Calculated properties

Crystal  Symmetry  Theory  Result  expt.
cuprostibite (dicopper antimonide)  -  r²SCAN  density ρ 8.53 g/cm^3; density of states at the Fermi energy 0.267 per eV per atom  density 8.42 g/cm³ (cuprostibite, calculated from cell, natural mineral, X-ray)
Fe2NaCsO4  Pma2  r²SCAN  volume per atom 17.0 Å³/atom  -
Cr2MnO6  P21/c  r²SCAN+U  formation energy per atom -1.99 eV/atom  -
MnVP  Pnma  r²SCAN  formation energy per atom -0.75 eV/atom  -
Ag2CoTe2  Ibam  r²SCAN  formation energy per atom -0.01 eV/atom  -
GaMg3N3  R3m  r²SCAN  density ρ 3.62 g/cm^3; E_hull (compound itself excluded from the hull) 49 meV per atom; atomization energy per atom 3.99 eV/atom  -
Rb2CrO4  C2/m  r²SCAN  volume per atom 18.7 Å³/atom  Rb2CrO4 (Pnma): volume 18.61 Å³/atom (diffraction)
MoVSr2O6  I4/m  r²SCAN+U  max. atomic moment 1.35 μ_B; net magnetization 0.00 T  -
Ba2IrH5  I4mm  PBE  magnetization M 0.00 Bohr magnetons per atom  -
CuCr2S4 (copper thiochromite)  Cm  PBE  magnetization M 0.71 Bohr magnetons per atom  CuCr2S4 (spinel, Fd-3m): saturation moment per atom 0.654 μB (4 K)
ReLuB4  Cmmm  r²SCAN  magnetization M 0.00 Bohr magnetons per atom  -
FeMgO3  R3  r²SCAN  density ρ 4.42 g/cm^3; E_hull (compound itself excluded from the hull) 29 meV per atom; atomization energy per atom 5.01 eV/atom  -